Computed values

Task: estimate the LDA result for the (10-11) surface of AlB2-type ScB2 in P6/mmm (4.3 Å film).
Answer: computed bandgap 0.00 eV
When bulk ScB2 (P6/mmm) is measured, the band gap is 0 eV (a metal, no gap).

Task: estimate the r2SCAN+rVV10 result for Ru replacing Te (RuTe) in alpha-TeO2 (site fraction 1/8) (remark: doubtful).
Answer: computed widest gap in the density of states around EF 0.668 eV
Experimentally, undoped TeO2 (α, P41212) has an optical gap of 3.75 eV.

Q: What does PBEsol give for O replacing N (ON) (4-fold site) in beta-NaN3 (site fraction 1/39) (remark: doubtful: the cell's symmetry or starting geometry may have kept it from a lower structure)?
A: The energy of substitution is 0.92 eV.

Task: estimate the LAK result for orthorhombic PtAl3 in Cmcm, no. 63.
Answer: density of electronic states g(E) within roughly 0.4 eV on either side of the Fermi level 0.248 states/eV per atom

Q: What does LDA give for rhombohedral Mg3MoO6 in R-3, no. 148?
A: The computed widest gap in the density of states around EF is 2.446 eV and the computed electronic gap between occupied and empty levels is 2.446 eV.

Q: What does PBEsol+U give for In replacing Zn (InZn) in monoclinic ZnMoO4 in P2/c, no. 13 (site fraction 1/4)?
A: The computed widest gap in the density of states around EF is 2.441 eV and the computed electronic gap between occupied and empty levels is 0.000 eV.
When ZnMoO4 (P2/c) is measured, the optical gap is 3.17 eV (at an unstated temperature, by optical absorption, on a powder of microcrystals).

Task: estimate the PBEsol result for P replacing O (PO) in trigonal Zr6NO in P-31c, no. 163 (site fraction 1/4).
Answer: density of electronic states g(E) within roughly 0.4 eV on either side of the Fermi level 0.726 states/eV per atom

Task: estimate the PET-OMat-S+D3(BJ) (machine-learned potential) result for rhombohedral Rb5CuBiSb in R3m, no. 160.
Answer: bulk elastic modulus 15 GPa

Task: estimate the PBEsol result for Ru replacing Fe (RuFe) in L12 FePd3 in Pm-3m, no. 221 (site fraction 1/8) (remark: doubtful).
Answer: energy of substitution 1.16 eV

Q: What does vdW-DF-C09 give for the (010) surface of HPbOI in Pnma (8.3 Å film)?
A: The E_vac − E_VBM is 5.34 eV.

Q: What does PBEsol give for the (010) facet of monoclinic RhNiCu2 in C2/m, no. 12 (film thickness 3.8 Å)?
A: The specific surface energy is 2.34 J/m^2.

Task: estimate the r2SCAN+rVV10 result for Cl replacing O (ClO) (next to 1 Ni and 2 W) in wolframite NiWO4 (site fraction 1/16) (remark: not the ground state).
Answer: computed widest gap in the density of states around EF 1.586 eV and computed electronic gap between occupied and empty levels 0.000 eV
In experiments on undoped NiWO4 (wolframite, P2/c), the band gap is 2.97 eV.

Q: What does PBEsol give for Mn replacing Ti (MnTi) in tetragonal TiRh2Sn in I4/mmm, no. 139 (site fraction 1/8)?
A: The energy of substitution is 1.47 eV.

Q: What does PET-OMat-S (machine-learned potential) give for RhPt2Zn3 in P4/mmm?
A: The lowest optical phonon frequency at Γ (imaginary shown as negative) is 78.28 cm⁻¹.

Task: estimate the HSE06 result for a two-dimensional structure of PdV2Te6.
Answer: workfunction 5.07 eV

Q: What does HSE06 give for tetragonal Sr2PoS in P4/mmm, no. 123?
A: The G_Hill is 24.48 GPa, the E_VRH is 60.36 GPa, the energy relative to the composition-weighted average of SrPo and SrS in their Fm-3m forms is 150.2 meV/atom, the ν_VRH is 0.233, the polycrystalline P-wave velocity is 3.729 km/s and the aggregate shear-wave velocity VS is 2.200 km/s.

Task: estimate the HSE06 result for As replacing Te (AsTe) in triclinic Pb4S2SeTe in P-1, no. 2 (site fraction 1/4) (remark: doubtful: it includes the strain energy of another functional's geometry).
Answer: energy of substitution 1.52 eV

Q: What does PBEsol give for trigonal PtAuGa2 in P-3m1, no. 164?
A: The density of electronic states g(E) within roughly 0.4 eV on either side of the Fermi level is 0.350 states/eV per atom.

Task: estimate the r2SCAN+SOC result for Pb replacing Ta (PbTa) in alpha-Ta2C in P-3m1, no. 164 (site fraction 1/18).
Answer: density of electronic states g(E) within roughly 0.4 eV on either side of the Fermi level 0.252 states/eV per atom

Task: estimate the TASK result for the (110) facet of tetragonal YScRuAg in P4mm, no. 99 (film thickness 9.3 Å).
Answer: workfunction 3.25 eV

Q: What does DD-RSH-CAM give for a neutral Ti antisite on the W site (TiW) in tetragonal K2TiWN4 in I-4, no. 82 (40-atom host supercell)?
A: The computed electronic gap between occupied and empty levels is 0.000 eV, the total spin moment ms of the cell is 2 μ_B and the largest atomic spin magnetic moment is 0.385 μ_B.

Q: What does vdW-DF2 give for hexagonal TiPtSi in P63mc, no. 186?
A: The density of electronic states g(E) within roughly 0.4 eV on either side of the Fermi level is 0.543 states/eV per atom.

Q: What does HSE06 give for a two-dimensional structure of triclinic SrInBF6 in P1, no. 1 (2L) (remark: doubtful)?
A: The directionally averaged hole effective mass (harmonic mean) is 2.319 m0.

Task: estimate the r²SCAN result for monoclinic Y6Sb5Se in C2/m, no. 12.
Answer: density of electronic states g(E) within roughly 0.4 eV on either side of the Fermi level 0.211 states/eV per atom

Q: What does r2SCAN-L give for a neutral missing C atom (VC) (site 1 of 2) in rhombohedral TaNbC2 in R3m, no. 160 (28-atom host supercell)?
A: The density of electronic states g(E) within roughly 0.4 eV on either side of the Fermi level is 0.259 states/eV per atom.

Task: estimate the HSE06 result for the (001) surface of BaSe3 in Cmcm (5.8 Å film).
Answer: specific surface energy 0.16 J/m^2

Q: What does HSE06 give for a neutral Sb-on-As antisite (next to 4 Al) in GaAl3As2Sb2 in R3m (32-atom cell, from the pure elements) (remark: doubtful: it includes the strain energy of another functional's geometry)?
A: The defect formation enthalpy ΔHf is 0.63 eV.

Task: estimate the HISS result for the (010) facet of orthorhombic V3B4 in Immm, no. 71 (film thickness 4.5 Å) (remark: doubtful: it includes the strain energy of another functional's geometry).
Answer: specific surface energy 4.66 J/m^2

Task: estimate the HSE06 result for a (101) film of Ta5W4Zn (about 13 Å thick ({510} on the underlying cubic axes), with V for the outermost Ta).
Answer: density of electronic states g(E) within roughly 0.2 eV on either side of the Fermi level 0.504 states/eV per atom, degree of spin polarisation around EF 10.37 % and largest atomic spin magnetic moment 2.268 μ_B

Task: estimate the r²SCAN result for a neutral missing Ga atom (VGa) (site 1 of 6) in monoclinic Ga3AlN3As in Pm, no. 6 (32-atom host supercell).
Answer: average outward breathing displacement of the defect's nearest neighbours -0.105 Å and largest displacement of a host atom 2.044 Å

Task: estimate the r2SCAN+SOC result for a neutral Y antisite on the In site (YIn) (next to 6 Rh) in trigonal Y2Rh3PdIn2 in P3m1, no. 156 (32-atom host supercell).
Answer: density of electronic states g(E) within roughly 0.4 eV on either side of the Fermi level 0.583 states/eV per atom

Q: What does r²SCAN give for orthorhombic Hf2Ti2N in Cmmm, no. 65?
A: The mean Hf NN distance is 2.231 Å.